Simulation summary

At the PBE level, a zincblende cadmium sulphide(1 1 0) slab [F$\bar{4}$3m] (14.4 Å film) (remark: doubtful: it includes the strain energy of another functional's geometry) shows a surface energy per unit area of 0.36 J m⁻².
According to PBE, the (100) surface of TiTaO4 [I-4m2] (5.9 Å film) has a mean nearest-neighbour distance of 1.918 Å, a height difference between the highest and lowest nuclei in the film of 5.023 Å and a shortest nearest-neighbor distance of 1.817 Å.
According to SCC-DFTB (tight binding), a silver(1 1 1) slab [Fm$\bar{3}$m] (12.0 Å film) has a surface energy per unit area of 1.09 J m⁻². In the lab, Ag (Fm-3m) shows a mean surface energy of 1.14 J/m².
At the LDA level, a sheet of WPBr [R3m] (5 layers) (remark: doubtful) shows a work function φ of 5.82 eV.
According to LDA, an Ag$_{3}$Sn(1 0 0) slab [Pmmn] (7.1 Å film) has a work function φ of 4.77 eV.
According to r2SCAN+D3(BJ), 2H-lead(II) iodide has a m$_{e}$* of 0.35 m_e.
According to PBE, ordered Ba$_{0.5}$Sr$_{0.5}$Hf$_{0.5}$Zr$_{0.5}$O$_{3}$ [C2/c] has a m$_{e}$* of 0.59 m_e.
According to PBE, LaSnPb2 [P4/mmm] has an isotropic shear modulus μ (Hill approximation) of 21.61 GPa, an aggregate Young's modulus Y (VRH) of 56.60 GPa, a Γ-point frequency of the computational cell's topmost phonon branch of 119.3 cm^-1, an E$_{mix}$ (ref. LaPb$_{3}$ and LaSn$_{3}$, both Pm$\bar{3}$m) of 6.601 meV atom⁻¹, a ν (Hill average) of 0.309 and a longitudinal sound velocity v$_{l}$ (polycrystalline) of 2.898 km/s.
According to PBEsol, a PdAuSn$_{8}$(0 1 0) slab [C222] (5.8 Å film) has a mean nearest-neighbour distance of 2.752 Å, a height difference between the highest and lowest nuclei in the film of 2.755 Å and a shortest nearest-neighbor distance of 2.743 Å.
At the PBE level, a beta-gallium(III) oxide(1 0 0) slab (17.9 Å film) shows an EA of 4.96 eV. Experiment gives it an electron affinity of 4 eV (single crystal, (100) face, photoemission spectroscopy).
According to LDA, ordered Sr$_{0.75}$Ca$_{0.25}$ [P6$_{3}$/mmc] has a ΔE$_{f}$ of 0.02 eV per atom.
According to PBEsol, a free-standing 2D crystal of Ta$_{4}$ZnNiSe$_{10}$ (remark: doubtful: it includes the strain energy of another functional's geometry) has a mixing enthalpy ΔH$_{mix}$ with respect to Ta$_{2}$NiSe$_{5}$ and Ta$_{2}$ZnSe$_{5}$ in the same 2D structure of 14.16 meV atom⁻¹.